DFT results

Crystal & Symmetry & Case & measured & Functional & Remark & Result \\
\hline
quartz (SiO$_2$) & P3$_2$21, #154 & +0.5% (0001) biaxial strain & unstrained SiO2 (P42/mnm): optical gap 8.75 eV (single crystal, 290 K, optical absorption threshold) & HSE06@PBE & - & calculated smallest direct gap 7.967 eV \\
FePt$_3$ & P4/mmm, #123 & +1.5% (001) biaxial strain & unstrained Fe0.25Pt0.75 (alloy, Fm-3m): saturation moment per atom 0.94 μB (4.2 K, magnetization) & DFT-PBEsol & - & net moment 0.0 μB per atom \\
SrCr$_7$O$_{12}$ & Im$\bar{3}$, #204 & - & - & PBE+U & - & energy of formation -2.3 eV per atom \\
trigonal Te & P3$_1$21, #152 & - & band gap 0.32 eV (298 K) & GW (G0W0 from PBE) & - & calculated smallest direct gap 0.485 eV \\
La$_2$LuAlO$_6$ & C2/m, #12 & uniaxial [001] strain of -1.6% & - & DFT (LDA) & - & volume 12 Å³ per atom \\
rhombohedral Al$_4$C$_3$ & - & +1.2% (11$\bar{2}$0) biaxial strain & unstrained Al4C3 (R-3m): volume 11.42 Å³/atom (diffraction) & DFT-PBE & - & volume 12 Å³ per atom \\
NiAs-type MoN & P6$_3$/mmc, #194 & +1.5% (0001) biaxial strain & - & DFT-PBEsol & - & density of states within about 0.2 eV of the Fermi level 0.461 states/eV per atom; mean Fermi velocity 6.904 10⁵ m/s; energy relative to the unstrained cell 8.978 meV/atom; mean in-plane stress, positive in tension 9.868 GPa \\
SnGeGaSb$_3$Te$_8$ & Pm, #6 & - & - & DFT-PBE & - & energy of formation -0.1 eV per atom \\
KSrCO$_3$F & P$\bar{6}$m2, #187 & - & - & PBE+D3(BJ)-ATM & - & mean electron mass 0.61 electron masses \\
AgAuTe & Cmcm, #63 & - & - & hybrid DFT (HSE06) & doubtful: the step to a band edge, which was taken from another method's bands, may not hold here & calculated band gap 0.0 eV \\
Na3As & P63/mmc & - & formation enthalpy -0.53122 eV/atom (single crystal, 298.15 K) & AM05 & doubtful: it includes the strain energy of another functional's geometry & energy of formation -0.4 eV per atom \\
TiS$_2$ & P$\bar{3}$m1, #164 & +2.4% (0001) biaxial strain & - & GFN1-xTB (tight binding) & doubtful: it relaxed to a cell whose proportions differ from the given one's by over 8%; without LO-TO splitting & top optical phonon 303 cm⁻¹ \\
SnSiO$_4$ & F$\bar{4}$3m, #216 & - & - & DFT-PBEsol & - & density 2.604 g/cm³; mean distance to the nearest neighbour 1.663 Å; lattice constant a 8.132 Å; mean distance from the Sn site to its 4 nearest neighbours 1.906 Å \\
Pd$_2$In$_7$Sn$_3$ & P3m1, #156 & - & - & DFT-PBEsol & - & density 7.663 g/cm³; mean distance to the nearest neighbour 2.839 Å; lattice constant a 4.439 Å; lattice constant c 17.43 Å; mean distance from the In site to its first shell of neighbours 3.429 Å \\
Cd$_5$SeTe$_4$ & R3m, #160 & -1.6% (0001) biaxial strain & - & DFT-PBE & - & volume 35 Å³ per atom \\
Mn2AlO4 & Imma & - & - & SCAN & - & net moment 0.0 μB per atom \\
HgZnS$_2$ & Cm, #8 & uniaxial [010] strain of +1.5% & - & DFT (r2SCAN) & - & hole mass (harmonic mean over directions) 0.315 m_e; energy relative to the unstrained cell 0.959 meV/atom; uniaxial stress, positive in tension 0.911 GPa \\
NiSnBi$_2$O$_8$ & C2/m, #12 & - & - & DFT-PBE & - & mean distance from the Bi site to its 4 nearest neighbours 2.244 Å \\
Hg2SeS & P-4m2 & - & - & DFT-PBEsol & - & energy of formation -0.2 eV per atom \\
Cr$_3$Co$_2$ZnO$_8$ & R$\bar{3}$m, #166 & - & - & PBE+U & - & largest spin moment on one atom 2.880 μB \\
Sn$_2$GeSi$_3$N$_8$ & Pm, #6 & uniaxial [001] strain of -2.4% & - & SevenNet-0 (machine-learned potential) & - & volume 13 Å³ per atom \\
NaCr$_2$NbO$_6$ & R3, #146 & - & - & DFT (r2SCAN) & - & largest spin moment on one atom 2.910 μB \\
SnGe5 & C2/m & +1% biaxial strain in the (001) plane & - & DFT-PBE & - & calculated band gap 0.0 eV \\
TiC & P6$_3$/mmc, #194 & - & TiC (cubic, Fm-3m): formation enthalpy -43.85 kcal/mol & DFT-PBE & - & energy of formation -0.6 eV per atom \\